DFT results

wolframite indium orthotantalate, uniaxially strained by -0.5% along [010]; r2SCAN meta-GGA; strain-induced change in total energy 0.160 meV atom⁻¹; uniaxial stress σ (positive in tension) -0.852 GPa
La3Ni2 (Fmmm, orthorhombic); HSE06 hybrid DFT; electronic density of states near the Fermi level (within about 0.4 eV) 0.856 states/eV per atom
Ca2HgCuP2 (P-6m2, hexagonal); PET-MAD-S 1.6 (machine-learned potential); bulk modulus B 63 GPa
Fe2Sb2O7 (C2/m, monoclinic); DFT (PBEsol) (remark: not the ground state); frequency of the lowest Γ-point optical mode (negative values denote imaginary frequencies) -64.43 cm-1
AuIn4 (Ccce, orthorhombic); r2SCAN+SOC; electronic density of states near the Fermi level (within about 0.4 eV) 0.376 states/eV per atom
TlPbTeCl (R3m, rhombohedral); rSCAN; direction-averaged hole mass mh (harmonic mean) 0.391 mₑ
V3Cr (P4/mmm, tetragonal); DFT-LDA (remark: without LO-TO splitting); maximum zone-center phonon frequency (no LO-TO splitting) 311 cm-1
In5NP4 (Imm2, orthorhombic); B3LYP; calculated direct band gap 0.677 eV
ScPtAl (P-62m, hexagonal); PET-MAD-S 1.6 (machine-learned potential); bulk modulus B 112 GPa
Zn2GeSiN4 (Pm); PET-OMAD-S (machine-learned potential); mean atomic volume 11.0 Å3/atom
Cu2ZnGeTe4 (I-42m); PET-MAD-S 1.6 (machine-learned potential); mean κ_lat (T = 300 K) 11.15 W/m·K; lattice thermal conductivity κ⊥ (normal to c) at 300 K 11.46 W/m·K; c-axis lattice thermal conductivity at 300 K 10.54 W/m·K; average κL at 300 K (isotopically pure) 11.48 W/m·K [expt.: thermal conductivity 3.8 W/(m K) (295 K, less the electrons' part, room-temperature lattice conductivity)]
Ba2LaRuO6 (R-3, rhombohedral), +0.75% (0001) biaxial strain; evGW0@r2SCAN (remark: not the ground state); calculated bandgap energy 2.11 eV
YSc2AlN4 (Cmmm, orthorhombic), +3.6% equibiaxial strain in (010), other strain components zero; r2SCAN meta-GGA; calculated bandgap energy 0.75 eV
AgBrCl (P21/m, monoclinic), uniaxially strained by +2% along [010]; GFN1-xTB (tight binding) (remark: doubtful: it relaxed to a cell whose proportions differ from the given one's by over 8%); electronic density of states near the Fermi level (within about 0.2 eV) 0.790 states/eV per atom; strain-induced change in total energy 1.785 meV atom⁻¹; uniaxial stress σ (positive in tension) 0.937 GPa
ordered In1.5Al0.5S3 (Cm, monoclinic); HSE06+D3(BJ); calculated direct band gap 1.851 eV; direction-averaged hole mass mh (harmonic mean) 0.886 mₑ
YLuNb2O8 (Cm); r2SCAN+D3(BJ)-ATM; calculated direct band gap 4.175 eV
BaPt2Cu2 (I4/mmm, tetragonal); r2SCAN+SOC; calculated bandgap energy 0.00 eV
ScCa2BiO6 (R3, rhombohedral), +3.38% shear, axes [0001] and [11-20]; GLLB-SC; calculated bandgap energy 4.39 eV
YLaCu (Cmcm, orthorhombic); WC (remark: without LO-TO splitting); maximum zone-center phonon frequency (no LO-TO splitting) 166 cm-1
K2CaCl4 (C2/m), +1% biaxial strain in the (010) plane; r2SCAN meta-GGA; strain-induced change in total energy 0.703 meV atom⁻¹; ⟨σ∥⟩ (tension positive) 0.380 GPa
YNi2Ge (R-3m, rhombohedral); DFT (PBEsol); ρ × λ (directional average) 9.263 10⁻¹⁶ Ω m²; (ρλ)_ab 7.700 10⁻¹⁶ Ω m²; c-axis resistivity scaling figure of merit (ρ0λ) 15.59 10⁻¹⁶ Ω m²; Poisson's ratio from the Hill-averaged bulk and shear moduli 0.323; vL (polycrystal) 4.902 km s⁻¹; polycrystalline shear wave velocity 2.506 km s⁻¹
KSrHgSb (F-43m); PET-MAD-S 1.6 (machine-learned potential); mean atomic volume 33.3 Å3/atom
10H-carborundum (P3m1, trigonal), +1% equibiaxial strain in (10-10), other strain components zero; DFT (PBEsol) (remark: without LO-TO splitting); maximum zone-center phonon frequency (no LO-TO splitting) 919 cm-1 [expt.: unstrained SiC (3C (zinc blende), F-43m): highest zone-centre phonon 797.5 cm⁻¹ (292 K, FTIR reflectance)]
Mo2AlNi (Cmmm, orthorhombic); DFT-LDA (remark: doubtful); electronic density of states near the Fermi level (within about 0.2 eV) 0.800 states/eV per atom
HfVSi (P4/nmm, tetragonal); WC; electronic density of states near the Fermi level (within about 0.2 eV) 0.451 states/eV per atom
Pd2AgCu3 (P4/mmm, tetragonal); r2SCAN+SOC; E_f -0.07 eV/atom
HgPb3S3Se (Pmmm, orthorhombic); r2SCAN meta-GGA; E_f -0.51 eV/atom
NaAgAu2Se2 (C2/m, monoclinic); PET-OMat-S (machine-learned potential); frequency of the lowest Γ-point optical mode (negative values denote imaginary frequencies) -52.69 cm-1
ordered Mg0.5Cd0.5Se0.5S0.5 (Pmm2, orthorhombic); rVV10 (remark: without LO-TO splitting); maximum zone-center phonon frequency (no LO-TO splitting) 258 cm-1
AuCu2In (P4/mmm, tetragonal); r2SCAN meta-GGA; E_f -0.06 eV/atom
LiO (dilithium peroxide) (P-62m, hexagonal), at 9 GPa; PET-OMat-S (machine-learned potential); mean κ_lat (T = 300 K) 9.447 W/m·K; lattice thermal conductivity κ⊥ (normal to c) at 300 K 8.457 W/m·K; c-axis lattice thermal conductivity at 300 K 11.43 W/m·K; average κL at 300 K (isotopically pure) 9.489 W/m·K
MoWRh6 (P-6m2); AM05+SOC; electronic density of states near the Fermi level (within about 0.4 eV) 0.767 states/eV per atom